RuB2 (Pmmn), -2.4% uniaxial strain along [100]; revPBE; computed VBM–CBM gap: 0.00 eV; vs observed: unstrained RuB2 (Pmmn): band gap = 0 eV (a metal, no gap)
InGaN2 (P3m1); HSEsol; computed VBM–CBM gap: 1.38 eV; vs observed: In0.5Ga0.5N (alloy, wurtzite, P63mc): band gap = 1.75 eV (film, 295 K, optical absorption)
Ti₃Ru₅ (Im3̄m); r2SCAN; computed VBM–CBM gap: 0.00 eV
GeSb₂Te₄ (R3̄m), uniaxial [11̄00] strain of +2%; LDA; computed VBM–CBM gap: 0.00 eV
Al₄SbAs₃ (P4̄3m), +1.5% (001) biaxial strain, out-of-plane dimension fixed; HSE06@PBE; computed VBM–CBM gap: 1.29 eV
TaNb₂MoC₃ (R3m); PBE; computed VBM–CBM gap: 0.00 eV
Mg₂HgSn₂S₅ (I4/mmm), keeping the Mg₂PbSn₂S₅ lattice; PBE; computed VBM–CBM gap: 0.00 eV
Zr₃C (P6₃22); LDA; computed VBM–CBM gap: 0.00 eV
Ga6P5As (Pmm2), -0.8% biaxial strain in the (100) plane; GLLB-SC; computed VBM–CBM gap: 2.25 eV
Sr₂TiRuO₆ (P4/mmm), (100) plane strained biaxially by +2.4%; PBEsol; computed VBM–CBM gap: 0.00 eV
CrO₃ (Ama2); HSE06; computed VBM–CBM gap: 3.15 eV; vs observed: optical gap = 2.0 eV
MgCdTe₂ (Cm); HSE06@PBE; computed VBM–CBM gap: 2.07 eV